crystal & symmetry & system & method & remark & result & observed \\
\hline
manganese tungsten oxide Mn3WO6 & R-3 & - & r²SCAN+U+rVV10 & - & average volume per atom 11.9 A^3/atom & volume = 11.96 Å³/atom (diffraction) \\
ZnSiSb2 & I-42d & - & r²SCAN+rVV10 & - & calculated direct band gap 1.03 eV; calculated energy gap including spin-orbit interaction 0.64 eV & - \\
HfNb2C2 & R-3m & - & r2SCAN meta-GGA & - & average volume per atom 13.5 A^3/atom & - \\
NaNb6Te6Se2 & P-3 & - & r²SCAN+rVV10 & - & incompressibility 77 GPa & - \\
Sb4SiSe8 & F-43m & - & r²SCAN+rVV10 & - & heat of formation -0.30 eV per atom & - \\
Cd2Sn2Sb3As & C2 & interstitial aluminum atom (Al_i) & the study of a defect (r²SCAN+rVV10, against HSE06's band edges) & - & mid-gap defect formation energy in the most favourable chemical-potential limit 2.48 eV; interstitial E_f at EF = Eg/2 (elemental chemical potential) 1.57 eV & - \\
hexagonal neodymia & - & start: r²SCAN & G₀W₀@r²SCAN & 4f levels left out & minimum direct gap from r²SCAN-based G₀W₀ 6.21 eV; ΔEg (direct minus fundamental, G0W0 from r²SCAN) 0.42 eV & Nd2O3 (Ia-3): optical gap = 4.8 eV (give or take 0.1, at an unstated temperature, by spectroscopic ellipsometry, on an epitaxial film) \\
neodymium hafnium oxide & Fd-3m & - & HSE06 hybrid DFT & 4f levels left out & calculated direct band gap 5.52 eV & band gap = 5.0 eV (single crystal, ultraviolet absorption) \\
Y2Cu2Ag & Cmmm & (041) surface & r2SCAN meta-GGA & - & electron work function 3.42 eV & - \\
Nb6Cu7 intermetallic & R-3m & (11-26) face & r2SCAN meta-GGA & - & surface energy per unit area 2.21 J/m2 & - \\
bismuth indium oxide BiInO4 & I41md & - & r2SCAN meta-GGA & - & mass per unit volume 8.00 g cm⁻³; E_hull (compound itself excluded from the hull) 34 meV/atom; energy of cohesion 3.97 eV per atom & - \\
CdBe4Te5 & I-4m2 & Cu on Be's site & r²SCAN+rVV10, against HSE06's band edges & - & EA − EV 0.46 eV; deepest defect transition level, from the nearer of the VBM and CBM 0.46 eV & - \\
magnesium thioindate & P4122 & - & r²SCAN+rVV10 & - & heat of formation -1.06 eV per atom & - \\
KTa2Nb2O6 & P4/mmm & (001) surface & r2SCAN meta-GGA & - & electron work function 1.93 eV & - \\
Ga2GeSe & I-42d & - & DD-RSH-CAM with spin-orbit coupling & - & calculated VBM–CBM gap 1.22 eV & - \\
cesium potassium tin sulfide CsKSnS3 & C2/m & - & r2SCAN meta-GGA & - & magnetic moment per atom 0.00 Bohr magnetons per atom & - \\